Calculated properties

CrB-type CuZr, uniaxial strain ε = +3% along [001] by PBEsol -> volume per atom 17.1 Å³/atom
NaHgP in P63mc, hexagonal by PET-OMAD-S (machine-learned potential) -> elastic stiffness constant C44 5.98 GPa, Poisson's ratio from the Hill-averaged bulk and shear moduli 0.283
CuTaO3 in R-3c by PBEsol -> volume per atom 11.0 Å³/atom
ScRe5Sn2C2 in I4/mmm, tetragonal, lattice fixed to that of ScMn5Sn2C2 by r²SCAN -> calculated E_g 0.00 eV
PaIr3 in Pm-3m, +1.2% biaxial strain in the (001) plane by r²SCAN -> volume per atom 17.0 Å³/atom [experimental value: unstrained PaIr3 (Pm-3m): volume 16.57 Å³/atom (diffraction)]
spinel FeCr2O4 by PBE -> largest local magnetic moment (spin contribution) 3.395 μ_B
Mg2Cd2Zn3S7 in R3m, rhombohedral by PBE -> calculated E_g 1.51 eV
ordered Zr0.5Ti0.5O2 in C2/m, monoclinic, (010) in-plane biaxial strain of -0.75% by HSE03 -> calculated minimum direct band gap 4.847 eV [experimental value: unstrained Zr0.5Ti0.5O2 (alloy, Pbcn): band gap 3.65 eV (diffuse reflectance at room temperature)]